First-principles data

| Formula | Symmetry | Case | Functional | Remark | Result | measured |
|---|---|---|---|---|---|---|
| TeS2 | C2 | +4.5% shear strain between [001] and [010] | r²SCAN+D3(BJ) | doubtful: it relaxed to a cell whose proportions differ from the given one's by over 8% | computed electronic band gap 1.29 eV | - |
| Cu3 Ti1 | Fm3̄m, #225 | constrained to the VCu₃ lattice | r2SCAN | - | electronic density of states near the Fermi level (within about 0.2 eV) 0.644 states/eV per atom; average Fermi velocity 3.611 10⁵ m/s | - |
| Rh1 Ru1 Ta2 | P4/mmm, #123 | - | r2SCAN | - | atomic volume 15.8 Å3/atom | - |
| Ag3 Pt2 Sr1 | P6/mmm, #191 | - | BEEF-vdW | - | wavenumber of the lowest-lying optical phonon at the Brillouin zone centre (negative if imaginary) 43.29 cm^-1 | - |
| Au1 O3 Ru1 | Pmmm, #47 | - | r2SCAN | - | electronic density of states near the Fermi level (within about 0.2 eV) 0.336 states/eV per atom | - |
| AlB2N2P | I-4m2 | - | PBEsol | - | atomic volume 9.3 Å3/atom | - |
| MgHgS2 | Pmn21 | - | r²SCAN-L | - | formation energy from the elements -0.84 eV per atom | - |
| stannite-type silver zinc tin sulfide | - | - | r2SCAN | - | formation energy from the elements -0.50 eV per atom | - |
| Ag1 Cd1 Cu1 S2 Sn1 Te2 | C2, #5 | - | HISS | - | atomic volume 27.0 Å3/atom | - |
| Al1 In1 O3 | R3m, #160 | uniaxial strain ε = +1.5% along [112̄0] | r²SCAN+rVV10 | - | atomic volume 10.9 Å3/atom | - |
| NiAlO3 | R-3 | - | LDA | - | electronic density of states near the Fermi level (within about 0.2 eV) 0.515 states/eV per atom; DOS spin polarization near E_F 98.48 %; largest on-site spin moment 0.724 μB | - |
| Al1 In2 N4 Sc1 | R3̄m, #166 | +3.6% (0001) biaxial strain, out-of-plane dimension fixed | OFR2 | - | strain energy 41.77 meV/atom; average in-plane stress (tensile positive) 15.55 GPa | - |
| Ca1 F6 K2 Mg1 | Fm3̄m, #225 | - | r2SCAN | - | electron effective mass 0.54 mₑ | - |
| Ge5 P6 Si1 | Cm, #8 | - | rVV10 | - | formation energy from the elements -0.02 eV per atom | - |
| Pb1 S2 Sn4 Te4 Zn1 | Cm, #8 | - | PET-OMat-S (machine-learned potential) | - | bulk modulus B 18 GPa | - |
| MoSeTe | P63mc | - | rVV10 | - | second-order elastic constant C44 16.13 GPa; isotropic Poisson ratio (VRH) 0.234 | - |
| Cu3 Nb4 | P6/mmm, #191 | - | PBEsol | - | computed electronic band gap 0.00 eV | - |
| Al1 Ga1 Nb1 Ti1 | Pmmm, #47 | - | vdW-DF3-opt2 | without LO-TO splitting | highest-frequency Γ mode without LO–TO splitting 325 cm^-1 | - |
| La4O2Te3S | Cm | - | r²SCAN+D3(BJ) | - | hole eff. mass (directional harmonic avg.) 0.484 mₑ | - |
| Ca3In2O6 | I4/mmm | - | r²SCAN+D3(BJ) | - | wavenumber of the lowest-lying optical phonon at the Brillouin zone centre (negative if imaginary) -153.7 cm^-1; average electronic part of the relative permittivity 3.870; polarization-averaged long-wavelength refractive index 1.967; Δn (n_e − n_o) -0.046 | - |
| gallium vanadate | Fd3̄m, #227 | - | r2SCAN | without LO-TO splitting | highest-frequency Γ mode without LO–TO splitting 990 cm^-1 | - |
| MgZn5Se6 | P3m1 | - | evGW@r²SCAN | - | computed lowest direct band-gap energy E_dir 3.145 eV | - |
| Ga1 Mg3 O6 Sc1 | R3m, #160 | - | DD-r²SCANH | - | computed electronic band gap 5.93 eV | - |
| In1 Mo2 O8 Tl1 | P3̄m1, #164 | - | LDA | without LO-TO splitting | highest-frequency Γ mode without LO–TO splitting 990 cm^-1 | - |
| Ag3 Mg2 Sc2 Zn1 | P4̄m2, #115 | - | PBEsol | - | electronic density of states near the Fermi level (within about 0.2 eV) 0.624 states/eV per atom; Hill shear modulus 34.69 GPa; isotropic Young's modulus in the Voigt–Reuss–Hill (VRH) scheme 91.08 GPa; second-order elastic constant C11 141.9 GPa; second-order elastic constant C12 31.08 GPa; second-order elastic constant C13 69.74 GPa | - |
| ilmenite-type zinc metastannate | R3̄, #148 | -3% isotropic strain within the (0001) plane | HSE06 | - | computed lowest direct band-gap energy E_dir 3.619 eV | unstrained ZnSnO3 (R-3): band gap 3.7 eV (powder, optical absorption) |
| Hf1 Mg1 N4 Ti1 Zn1 | P2/m, #10 | - | rSCAN | doubtful | electron effective mass 0.54 mₑ | - |
| Li3PSe4 | I-42m | - | optPBE-vdW | - | wavenumber of the lowest-lying optical phonon at the Brillouin zone centre (negative if imaginary) 53.08 cm^-1 | - |
| Ge1 Pb5 Sn2 | Cmm2, #35 | - | LDA | - | bulk modulus B 40 GPa | - |
| Ba2 Bi1 In6 Sb1 | Amm2, #38 | - | PBEsol | - | formation energy from the elements -0.36 eV per atom | - |
| Br1 H1 I1 Y1 | P6₃mc, #186 | uniaxial strain ε = -2% along [0001] | rVV10 | - | computed electronic band gap 3.00 eV | - |
| wolframite-type scandium niobate | - | uniaxial strain ε = +1% along [001] | MACE-MPA-0+D3(BJ) (machine-learned potential) | - | strain energy 0.740 meV/atom; uniaxial normal stress (compression negative) 2.009 GPa | - |